When CdS (F-43m) is measured, the volume is 24.81 Å³/atom (diffraction). According to SCAN, zinc-blende CdS (F-43m) has a V/N of 25.2 Å^3/atom.

When HgAs2O6 (P-31m) is measured, the volume is 11.28 Å³/atom (293 K, diffraction). At the DFT (LDA) level, HgAs2O6 (No. 162) shows a V/N of 11.2 Å^3/atom.

At the DFT-PBEsol level, L12 AuPd3 (Pm-3m) shows a V/N of 15.1 Å^3/atom.

When BN (F-43m) is measured, the volume is 5.91 Å³/atom (diffraction). According to PBE+D3, c-BN has a V/N of 5.9 Å^3/atom.

According to DFT-PBEsol, AlBN2 (P-4m2) (+4.5% biaxial strain in the (001) plane) has a V/N of 8.5 Å^3/atom.

In the lab, BP (F-43m) shows a volume of 11.77 Å³/atom (diffraction). At the DFT-PBE level, wurtzite BP shows a V/N of 11.8 Å^3/atom.

According to DFT-r2SCAN, TaNbN2 (No. 187) (2 + 2 superlattice) has a V/N of 10.8 Å^3/atom.

At the GFN1-xTB (tight binding) level, Al4P3As (No. 115) shows a V/N of 21.5 Å^3/atom.